Crystal & Symmetry & System & Functional & Remark & Result & experiment \\
\hline
CaScCu2Si2 & P-3m1 & using the CaScCu2Ga2 cell parameters & PBEsol & - & e-ph resistivity at 300 K (I ∥ ab) 18.30 μΩ cm; ρ_ph(300 K) along c 67.84 μΩ cm; λ 0.234; conduction-electron mean free path at 300 K 11.07 nm & - \\
Ta3MoSi2C2 & P3m1 & - & r2SCAN & - & e-ph resistivity at 300 K (I ∥ ab) 31.41 μΩ cm; ρ_ph(300 K) along c 33.90 μΩ cm; λ 0.451; conduction-electron mean free path at 300 K 6.240 nm & - \\
HfNbMo2N4 & P3m1 & - & PBEsol & doubtful & e-ph resistivity at 300 K (I ∥ ab) 67.33 μΩ cm; ρ_ph(300 K) along c 351.2 μΩ cm; λ 2.157; conduction-electron mean free path at 300 K 1.429 nm & - \\
TaAg3Zn2 & P4/mmm & - & r2SCAN & - & e-ph resistivity at 300 K (I ∥ ab) 9.243 μΩ cm; ρ_ph(300 K) along c 19.29 μΩ cm; λ 0.416; conduction-electron mean free path at 300 K 10.06 nm & - \\
α-W2C & P-3m1 & - & r2SCAN & - & e-ph resistivity at 300 K (I ∥ ab) 20.50 μΩ cm; ρ_ph(300 K) along c 11.79 μΩ cm; λ 0.787; conduction-electron mean free path at 300 K 4.676 nm & W2C (phase not stated): resistivity 80 μΩ cm, resistivity 80 μΩ cm (approximate) \\
Ti2CO & R3m & - & r2SCAN & doubtful & e-ph resistivity at 300 K (I ∥ ab) 31.86 μΩ cm; ρ_ph(300 K) along c 71.26 μΩ cm; λ 0.161; conduction-electron mean free path at 300 K 10.52 nm & - \\
HfCd & P4/nmm & - & PBEsol & - & e-ph resistivity at 300 K (I ∥ ab) 19.09 μΩ cm; ρ_ph(300 K) along c 25.38 μΩ cm; λ 0.467; conduction-electron mean free path at 300 K 9.258 nm & - \\
CuAl5 & P-3m1 & on the lattice of AgAl5 & PBEsol & - & e-ph resistivity at 300 K (I ∥ ab) 7.051 μΩ cm; ρ_ph(300 K) along c 10.30 μΩ cm; λ 0.679; conduction-electron mean free path at 300 K 9.212 nm & - \\
Y3LiNiCuAl3 & P-6 & - & r2SCAN & - & e-ph resistivity at 300 K (I ∥ ab) 52.88 μΩ cm; ρ_ph(300 K) along c 41.27 μΩ cm; λ 0.440; conduction-electron mean free path at 300 K 3.673 nm & - \\
BaCoRhGe2 & I-4m2 & - & r2SCAN & - & e-ph resistivity at 300 K (I ∥ ab) 30.00 μΩ cm; ρ_ph(300 K) along c 13.31 μΩ cm; λ 0.141; conduction-electron mean free path at 300 K 15.10 nm & - \\
LaMgPtGe2 & I-4m2 & using the SrMgPtGe2 cell parameters & PBEsol & - & e-ph resistivity at 300 K (I ∥ ab) 20.15 μΩ cm; ρ_ph(300 K) along c 27.12 μΩ cm; λ 0.270; conduction-electron mean free path at 300 K 11.19 nm & - \\
LaHfPd2Ga2 & P-3m1 & - & r2SCAN & - & e-ph resistivity at 300 K (I ∥ ab) 68.68 μΩ cm; ρ_ph(300 K) along c 152.1 μΩ cm; λ 1.017; conduction-electron mean free path at 300 K 2.280 nm & - \\
WMo3 & P4/nmm & - & PBEsol & - & e-ph resistivity at 300 K (I ∥ ab) 5.791 μΩ cm; ρ_ph(300 K) along c 6.932 μΩ cm; λ 0.376; conduction-electron mean free path at 300 K 12.83 nm & - \\
TaIr2Cu & I4/mmm & - & r2SCAN & - & e-ph resistivity at 300 K (I ∥ ab) 18.06 μΩ cm; ρ_ph(300 K) along c 6.741 μΩ cm; λ 0.326; conduction-electron mean free path at 300 K 8.872 nm & - \\
La4GeP & P4/mmm & - & r2SCAN & - & e-ph resistivity at 300 K (I ∥ ab) 33.32 μΩ cm; ρ_ph(300 K) along c 33.80 μΩ cm; λ 0.260; conduction-electron mean free path at 300 K 7.032 nm & - \\
ZnZr3 & P6_3/mmc & - & r2SCAN & doubtful & e-ph resistivity at 300 K (I ∥ ab) 121.0 μΩ cm; ρ_ph(300 K) along c 137.8 μΩ cm; λ 1.243; conduction-electron mean free path at 300 K 1.014 nm & - \\
GaAlNAs & P3m1 & 6 GPa & r2SCAN & - & e-ph resistivity at 300 K (I ∥ ab) 39.36 μΩ cm; ρ_ph(300 K) along c 52.25 μΩ cm; λ 0.262; conduction-electron mean free path at 300 K 17.75 nm & - \\
LaAu2AgAl2 & P-3m1 & - & r2SCAN & - & e-ph resistivity at 300 K (I ∥ ab) 15.88 μΩ cm; ρ_ph(300 K) along c 67.58 μΩ cm; λ 0.512; conduction-electron mean free path at 300 K 7.284 nm & - \\
NbAuAl & I4mm & - & r2SCAN & - & e-ph resistivity at 300 K (I ∥ ab) 30.88 μΩ cm; ρ_ph(300 K) along c 77.81 μΩ cm; λ 0.709; conduction-electron mean free path at 300 K 4.682 nm & - \\
CuO & P4_2/mmc & uniaxial strain ∥ [001]: +2.4%, transverse dimensions constant & r2SCAN & - & e-ph resistivity at 300 K (I ∥ ab) 47.71 μΩ cm; ρ_ph(300 K) along c 22.23 μΩ cm; λ 0.423; conduction-electron mean free path at 300 K 3.715 nm & - \\
Lu2N & P-3m1 & - & r2SCAN & - & e-ph resistivity at 300 K (I ∥ ab) 42.14 μΩ cm; ρ_ph(300 K) along c 52.58 μΩ cm; λ 0.455; conduction-electron mean free path at 300 K 3.437 nm & - \\
InGaTe2 & P4/mmm & 6 GPa & PBEsol & - & e-ph resistivity at 300 K (I ∥ ab) 15.07 μΩ cm; ρ_ph(300 K) along c 13.62 μΩ cm; λ 0.562; conduction-electron mean free path at 300 K 9.719 nm & - \\
Ti2NbAlC2 & P6_3mc & - & r2SCAN & - & e-ph resistivity at 300 K (I ∥ ab) 30.58 μΩ cm; ρ_ph(300 K) along c 55.86 μΩ cm; λ 0.280; conduction-electron mean free path at 300 K 6.915 nm & - \\
Zr4N3 & I4/mmm & - & r2SCAN & - & e-ph resistivity at 300 K (I ∥ ab) 48.36 μΩ cm; ρ_ph(300 K) along c 41.45 μΩ cm; λ 0.781; conduction-electron mean free path at 300 K 3.801 nm & - \\
LaIrGaN & P4/nmm & using the LaPtGaN cell parameters & r2SCAN & - & e-ph resistivity at 300 K (I ∥ ab) 52.72 μΩ cm; ρ_ph(300 K) along c 198.1 μΩ cm; λ 0.777; conduction-electron mean free path at 300 K 3.430 nm & - \\
CaLaNi2As2 & P-3m1 & - & r2SCAN & - & e-ph resistivity at 300 K (I ∥ ab) 13.18 μΩ cm; λ 0.207; conduction-electron mean free path at 300 K 14.14 nm & - \\
Ti6HfSiC4 & P-6m2 & - & r2SCAN & - & e-ph resistivity at 300 K (I ∥ ab) 24.61 μΩ cm; ρ_ph(300 K) along c 182.3 μΩ cm; λ 0.373; conduction-electron mean free path at 300 K 8.216 nm & - \\
Hf2As3S & P4mm & - & r2SCAN & - & e-ph resistivity at 300 K (I ∥ ab) 13.06 μΩ cm; ρ_ph(300 K) along c 324.5 μΩ cm; λ 0.373; conduction-electron mean free path at 300 K 10.84 nm & - \\
V2CAl & R-3m & using the V2CSn cell parameters & r2SCAN & - & e-ph resistivity at 300 K (I ∥ ab) 60.66 μΩ cm; ρ_ph(300 K) along c 68.51 μΩ cm; λ 0.879; conduction-electron mean free path at 300 K 1.913 nm & unstrained V2CAl (MAX phase): resistivity 25 μΩ cm (300 K, residual resistivity ratio 7.1); unstrained V2CAl (P63/mmc): resistivity 26 μΩ cm (295 K) \\
hexagonal YPdAl & P-62m & - & r2SCAN & - & e-ph resistivity at 300 K (I ∥ ab) 54.74 μΩ cm; ρ_ph(300 K) along c 20.91 μΩ cm; λ 0.524; conduction-electron mean free path at 300 K 4.051 nm & - \\
Ti2InS & R3m & - & r2SCAN & - & e-ph resistivity at 300 K (I ∥ ab) 32.28 μΩ cm; ρ_ph(300 K) along c 104.8 μΩ cm; λ 0.348; conduction-electron mean free path at 300 K 3.881 nm & - \\
LaIrPt & P-6m2 & - & r2SCAN & doubtful & e-ph resistivity at 300 K (I ∥ ab) 43.48 μΩ cm; ρ_ph(300 K) along c 26.02 μΩ cm; λ 0.110; conduction-electron mean free path at 300 K 46.61 nm & - \\